When HgIn4Bi4Te (space group R3m) is calculated with MACE-MPA-0 (machine-learned potential), the formation energy is -0.02 eV/atom.
We ran PET-OMat-S (machine-learned potential) on BiS5SbSn2 (space group Cmc2_1) and found that its formation energy is -0.28 eV/atom.
We ran DFT-r2SCAN on Be4HgS5 (space group I-4) and found that its formation energy is -0.98 eV/atom.
When TaNbWMo (space group Imm2) is calculated with rVV10 (remark: doubtful: it includes the strain energy of another functional's geometry), the formation energy is -0.10 eV/atom.
When C10H12N2O8Se2 (space group P-1) is calculated with MS2 (remark: doubtful: it includes the strain energy of another functional's geometry), the formation energy is -0.24 eV/atom.
When NiSe2 (nickel diselenide) (space group Pbca) is calculated with DFT (LDA) (remark: doubtful: it includes the strain energy of another functional's geometry), the formation energy is -0.25 eV/atom. Experimentally, NiSe2 (Pa-3) has a formation enthalpy of -108.9 kJ/mol (298 K, quoted from Gmelin's Handbook of Inorganic Chemistry).
When In5N2As3 (space group Imm2) is calculated with DFT-r2SCAN, the formation energy is -0.14 eV/atom.
We ran PBE+U on RbVSiO4 (space group Pna21) and found that its formation energy is -2.75 eV/atom.
We ran r²SCAN+SOC on Ag5Sc (space group C2/m) (remark: doubtful: it includes the strain energy of another functional's geometry) and found that its formation energy is -0.10 eV/atom.
We ran DFT-HSE06 on In4PdSc5 (space group P4/mmm) (remark: doubtful: it includes the strain energy of another functional's geometry) and found that its formation energy is -0.62 eV/atom.
When Tl4CdHgSe4 (space group P2/m) is calculated with DFT-PBEsol, the formation energy is -0.24 eV/atom.
We ran MACE-MPA-0 (machine-learned potential) on Co4NiSi9W (space group R3m) and found that its formation energy is -0.38 eV/atom.